Calculated properties

Within DFT (PBE), HTT La2CuO4 (+3% (001) biaxial strain, out-of-plane dimension fixed) is found to have a calculated band gap of 0.00 eV.
Within GW (G0W0@PBE), matlockite (PbFCl) (P4/nmm) is found to have a calculated band gap of 4.78 eV. As measured, PbFCl (P4/nmm) has a band gap of 5.2 eV (single crystal, reflection spectroscopy).
Within hybrid DFT (HSE06), AlTaO4 (P-4m2) (in the ScTaO4 lattice) is found to have a calculated band gap of 4.19 eV.
Within GW (G0W0@PBE), HfZrS4 (P-3m1) (-1.6% (0001) biaxial strain) is found to have a calculated band gap of 1.41 eV.
Within LAK, Ta2As3 (Pnma) is found to have a calculated band gap of 0.00 eV.
Li2PdO2 (Immm) (+3% (100) biaxial strain) was studied in r2SCAN+D3(BJ), where its calculated band gap equals 1.49 eV.
MgZnSe2 (R-3m) was studied in HSE06@PBE, where its calculated band gap equals 1.11 eV.
Within DFT (PBEsol), Zr3WRu2Si3 (Amm2) is found to have a calculated band gap of 0.00 eV.
FeRhAl2 (Fm-3m) (in the LiRhAl2 lattice) was studied in DFT (r2SCAN), where its calculated band gap equals 0.00 eV.
Within GW (G0W0@PBE), matlockite-type BiOCl (external pressure of 4 GPa) is found to have a calculated band gap of 3.63 eV. In the lab, BiOCl (tetragonal, P4/nmm) at ambient pressure shows a band gap of 3.2 eV.
Within DFT (PBEsol), akimotoite (MgSiO3) (R-3) (-1% [0001] uniaxial strain) is found to have a calculated band gap of 6.06 eV. Experiment gives unstrained MgSiO3 (enstatite, Pbca) a band gap of 8.8 eV (300 K, normal-incidence specular reflectance).
Ti2VCN2 (C2/m) (-1.5% (100) biaxial strain) was studied in DFT (LDA), where its calculated band gap equals 0.00 eV.